Simulation summary

According to PBE, face-centered cubic Pd has a density of states within about 0.2 eV of the Fermi level of 2.228 states/eV per atom, a mean Fermi velocity of 2.760 10⁵ m/s, a shear modulus (Hill average) of 43.15 GPa, a Young's modulus (Hill average) of 119.3 GPa, an elastic constant C11 of 201.0 GPa and an elastic constant C12 of 153.0 GPa. In the lab, it shows a shear modulus of 43 GPa (polycrystal, coarse-grained, fully dense), a Young's modulus of 112 GPa (fcc, 298 K), a C11 of 234 GPa and a C12 of 176.1 GPa (fcc).
At the SCAN level, Re2Pb (space group I4/mmm, No. 139) shows a density of states within about 0.2 eV of the Fermi level of 0.642 states/eV per atom and a mean Fermi velocity of 4.778 10⁵ m/s.
At the SCAN level, In6Sn (space group C2/m, No. 12) (ε_biax = -0.75% in the (001) plane) (remark: doubtful: the k-mesh, or the interpolation on it, may be too coarse) shows a density of states within about 0.2 eV of the Fermi level of 0.420 states/eV per atom.
According to revTPSS, La2NiZnSb4 (space group P-4m2) (-0.8% biaxial strain in the (110) plane) has a density of states within about 0.2 eV of the Fermi level of 0.313 states/eV per atom.
According to PBEsol, Sr2CuO3 (space group Immm, No. 71) ((001) in-plane biaxial strain of +1.5%, no out-of-plane cell relaxation) has a density of states within about 0.2 eV of the Fermi level of 0.117 states/eV per atom, an energy relative to the unstrained cell of 4.091 meV/atom and a mean in-plane stress, positive in tension of 3.235 GPa.
At the PBEsol level, Re2Cr (space group P-3m1) (+1.2% biaxial strain in the (10-10) plane) shows a density of states within about 0.2 eV of the Fermi level of 1.089 states/eV per atom, an energy relative to the unstrained cell of 6.588 meV/atom and a mean in-plane stress, positive in tension of 6.355 GPa.
At the PBE level, ZrW2TiSi4 (space group Pmm2, No. 25) shows a density of states within about 0.2 eV of the Fermi level of 0.428 states/eV per atom.
At the r²SCAN level, NiAgCu2 (space group I-4m2, No. 119) ([110] axis strained uniaxially by +2.4%) shows a density of states within about 0.2 eV of the Fermi level of 0.434 states/eV per atom, a mean Fermi velocity of 6.061 10⁵ m/s, an energy relative to the unstrained cell of 2.334 meV/atom and a uniaxial stress, positive in tension of 2.453 GPa.
At the PBEsol level, Sr2N (space group R-3m, No. 166) (under uniaxial strain of +2.4% in the [0001] direction, other dimensions fixed) shows a density of states within about 0.2 eV of the Fermi level of 0.309 states/eV per atom, a mean Fermi velocity of 4.818 10⁵ m/s, an energy relative to the unstrained cell of 2.123 meV/atom and a uniaxial stress, positive in tension of 0.998 GPa.
According to vdW-DF-cx, TaZr3Si3Ge (space group Pm, No. 6) (remark: doubtful: the cells may differ in a second way, such as a distortion that only some of them made, so their differences needn't come from the stated change) has a density of states within about 0.2 eV of the Fermi level of 0.400 states/eV per atom.
According to MS2, AgCuIn2 (space group P4mm, No. 99) has a density of states within about 0.2 eV of the Fermi level of 0.392 states/eV per atom.
At the r²SCAN level, VTaSi4 (space group C2/m, No. 12) (remark: doubtful: the average over energy may be far from the value at the Fermi level itself, and can even change the other way) shows a density of states within about 0.2 eV of the Fermi level of 0.315 states/eV per atom.
At the PBE level, Ag3Sb (space group Pmmn, No. 59) shows a density of states within about 0.2 eV of the Fermi level of 0.252 states/eV per atom.
At the r²SCAN level, TiCrP (space group P-62m) (at 5 GPa) shows a density of states within about 0.2 eV of the Fermi level of 0.472 states/eV per atom.
According to PW91, CsMn2P2 (space group I4/mmm, No. 139) (ε_biax = +0.8% in the (001) plane) has a density of states within about 0.2 eV of the Fermi level of 0.738 states/eV per atom, a spin polarisation near the Fermi level of -71.84 %, a largest spin moment on one atom of 1.763 μB, an energy relative to the unstrained cell of 0.881 meV/atom and a mean in-plane stress, positive in tension of 0.830 GPa. As measured, unstrained CsMn2P2 (I4/mmm) has an ordered moment of 2.94 μB (for Mn, 3.5 K, neutron powder diffraction).
At the BLYP level, Re3B (space group Cmcm) shows a density of states within about 0.2 eV of the Fermi level of 0.554 states/eV per atom.
At the PBEsol level, rhombohedral Bi (space group R-3m, No. 166) (ε_biax = -0.5% in the (0001) plane) shows a density of states within about 0.2 eV of the Fermi level of 0.099 states/eV per atom, an energy relative to the unstrained cell of 0.409 meV/atom and a mean in-plane stress, positive in tension of -0.372 GPa.
At the r²SCAN level, TaNb3N4 (space group P3m1, No. 156) shows a density of states within about 0.2 eV of the Fermi level of 0.252 states/eV per atom.
At the PBEsol level, Ni3Ag3Al2 (space group R3m, No. 160) (at 20 gigapascals) shows a density of states within about 0.2 eV of the Fermi level of 0.466 states/eV per atom.
According to r²SCAN+D4, CuAl3 (space group C2/m, No. 12) has a density of states within about 0.2 eV of the Fermi level of 0.322 states/eV per atom and a mean Fermi velocity of 11.42 10⁵ m/s.
At the rSCAN level, rock-salt ScAs shows a density of states within about 0.2 eV of the Fermi level of 0.110 states/eV per atom.
According to rev-vdW-DF2, Cu2SeI2 (space group Pmmm, No. 47) has a density of states within about 0.2 eV of the Fermi level of 1.007 states/eV per atom.
According to revPBE+D3(BJ), PbZnSe2 (space group R-3m) (-2.4% biaxial strain in the (0001) plane) (remark: doubtful) has a density of states within about 0.2 eV of the Fermi level of 0.061 states/eV per atom.
At the PBE level, CsCl-type TiPt (at 9 gigapascals) shows a density of states within about 0.2 eV of the Fermi level of 1.380 states/eV per atom and a mean Fermi velocity of 4.017 10⁵ m/s.
According to r²SCAN, RhNiAl2 (space group C2/m, No. 12) has a density of states within about 0.2 eV of the Fermi level of 0.541 states/eV per atom and a mean Fermi velocity of 4.589 10⁵ m/s.
According to LDA, BaCd (space group Pm-3m) has a density of states within about 0.2 eV of the Fermi level of 0.751 states/eV per atom and a mean Fermi velocity of 5.958 10⁵ m/s.
According to LDA, TaZrTi2N4 (space group C2/m, No. 12) has a density of states within about 0.2 eV of the Fermi level of 0.407 states/eV per atom.
At the LDA level, Co6PtNi (space group P4/mmm, No. 123) shows a density of states within about 0.2 eV of the Fermi level of 1.165 states/eV per atom, a spin polarisation near the Fermi level of -62.64 % and a largest spin moment on one atom of 1.661 μB.
At the PBEsol level, Si3CSn2 (space group P3m1, No. 156) shows a density of states within about 0.2 eV of the Fermi level of 0.324 states/eV per atom.
According to PBE, Ti3MoSi3Ge (space group Pm, No. 6) (ε_biax = +3% in the (001) plane) has a density of states within about 0.2 eV of the Fermi level of 0.704 states/eV per atom, an energy relative to the unstrained cell of 19.37 meV/atom and a mean in-plane stress, positive in tension of 6.651 GPa.
At the PBEsol level, WMo (space group C2/m, No. 12) ([010] axis strained uniaxially by +1%) shows a density of states within about 0.2 eV of the Fermi level of 0.542 states/eV per atom, an energy relative to the unstrained cell of 1.721 meV/atom and a uniaxial stress, positive in tension of 3.590 GPa.
According to PBEsol, a 2D form of VZrSe4 (in-plane ε_xx = ε_yy = +3.6%) has a density of states within about 0.2 eV of the Fermi level of 0.669 states/eV per atom, a spin polarisation near the Fermi level of 89.40 % and a largest spin moment on one atom of 1.195 μB.